| Formula | Space group | Case | Method | Remark | Result | lab value |
|---|---|---|---|---|---|---|
| Sn₃Si₇ | I4̄m2, no. 119 | - | DFT (r2SCAN) | - | density of states within about 0.2 eV of the Fermi level 0.115 states/eV per atom | - |
| Si₂CO₆ | C2, no. 5 | under 2 GPa | DFT (LDA) | - | longest distance from C to its first shell of neighbours 1.380 Å; change in volume -2.267 % | - |
| ScB₇N₈ | Cm, no. 8 | under uniaxial strain of +1% in the [010] direction | PBE+D3(BJ) | - | longest distance from B to its first shell of neighbours 1.663 Å; mean transverse strain -0.185 % | - |
| CdMnO₂ | R3̄m, no. 166 | -2.4% biaxial strain parallel to (0001) | DFT (r2SCAN) | doubtful | density of states within about 0.2 eV of the Fermi level 0.087 states/eV per atom; spin polarisation near the Fermi level 86.81 % | - |
| rock salt vanadium nitride | - | - | DFT (PBE) | - | volume 8.7 Å³ per atom | volume = 8.77 Å³/atom (diffraction) |
| SnC (tin carbide) | P6₃mc, no. 186 | under uniaxial strain of -1.6% in the [11̄00] direction | HSE06@PBE | - | calculated band gap 1.66 eV | - |
| SrAuBi | P6₃/mmc, no. 194 | +1% biaxial strain parallel to (101̄0), zero out-of-plane strain | DFT (PBE) | without LO-TO splitting | highest zone-center phonon 114 cm⁻¹ | - |
| TiNbCo6 | P-6m2 | - | DFT (PBEsol) | - | spin polarisation near the Fermi level -53.34 % | - |
| ZrPCl | P-4m2 | at 1 GPa | TPSS | - | calculated smallest direct gap 0.844 eV | - |
| TiYTa₂O₈ | C2, no. 5 | - | DFT (PBEsol) | - | formation energy -3.05 eV per atom | - |
| Ba2NdNbO6 | C2/m | - | PBEsol0 | - | magnetic moment 0.30 μB per atom | - |
| Cd₂AsCl | R3̄m, no. 166 | - | DFT (LDA) | - | density of states within about 0.2 eV of the Fermi level 0.209 states/eV per atom; mean Fermi velocity 6.370 10⁵ m/s | - |
| La₂O₃ (lanthanum oxide) | R3̄c, no. 167 | - | MACE-MPA-0 (machine-learned potential) | - | volume 17.8 Å³ per atom | La2O3 (Ia-3): volume = 18.62 Å³/atom (diffraction) |
| MoReS₄ | - | ultrathin sheet | DFT (LDA) | - | work function 4.70 eV | - |
| MgO (magnesium oxide) | Fm3̄m, no. 225 | - | revPBE | - | calculated band gap 4.87 eV | band gap = 7.7 eV (approximate) |
| Ba2ZrTiO6 | P4/mmm | +1% uniaxial strain along [110] | DFT (LDA) | - | lattice constant a 4.079 Å; lattice constant c 8.044 Å; density 6.327 g/cm³; mean distance to the nearest neighbour 2.155 Å; shortest distance from Zr to its first shell of neighbours 2.039 Å; longest distance from Zr to its first shell of neighbours 2.106 Å | - |
| W₃MoO₁₂ | I4mm, no. 107 | - | DFT (PBE) | - | calculated smallest direct gap 0.393 eV | - |
| Ge2As2Te5 | P-3m1 | - | DFT (LDA) | without LO-TO splitting | highest zone-center phonon 195 cm⁻¹ | - |
| ZrSi2O6 | C222 | - | PBE0@PBE | - | calculated band gap 7.49 eV | - |
| D024 HfPd₃ | P6₃/mmc, no. 194 | - | DFT (r2SCAN) | - | lattice constant a 5.620 Å; lattice constant c 9.228 Å; density 13.10 g/cm³; mean distance to the nearest neighbour 2.795 Å | a = 5.606, c = 9.211 Å (TiNi3 type) |
| NaReO₄ (sodium perrhenate) | I4₁/a, no. 88 | +1.2% biaxial strain parallel to (001) | DFT (PBEsol) | - | volume 14.1 Å³ per atom | - |
| YPtZn | I4mm, no. 107 | - | DFT (LDA) | - | density of states within about 0.2 eV of the Fermi level 0.454 states/eV per atom; mean Fermi velocity 5.238 10⁵ m/s | - |
| TiGe₂O₆ | C222, no. 21 | in the unit cell of TiSi₂O₆ | PBE0 | - | calculated band gap 6.90 eV | - |
| GeSb₂SeTe₃ | - | ultrathin sheet | RPBE | doubtful: the gap is so narrow that the bands may be inverted | electron effective mass 0.10 electron masses | - |